Computed values

[PBEsol] Sr2HfTiO6 (#123), 20 GPa: average electron effective mass = 0.56 m_0
[LDA] rock-salt ZrN (Fm-3m): single-crystal elastic constant C44 = 128.2 GPa, polycrystalline Poisson's ratio ν (Hill average) = 0.252, vL (polycrystal) = 8.198 km s⁻¹, isotropic aggregate VS = 4.718 km s⁻¹, Debye temperature ΘD from the average sound velocity = 691.6 K; vs measured: C44 138 GPa (295 K, neutron scattering), Poisson's ratio 0.25, Debye temperature 515 K (B1, calorimetric, computed per mole of metal atoms, not per mole of all atoms, low-temperature specific heat)
[PW91] ZrW2 (#227), uniaxial strain ε = +1.2% along [111]: mean density of states in a window of roughly ±0.2 eV centred on EF = 0.470 states/eV per atom, strain energy = 1.977 meV atom⁻¹, stress along the uniaxial loading direction (positive for tension) = 2.891 GPa
[PBE] B2 CoAl (Pm-3m): volume per atom = 11.6 A^3/atom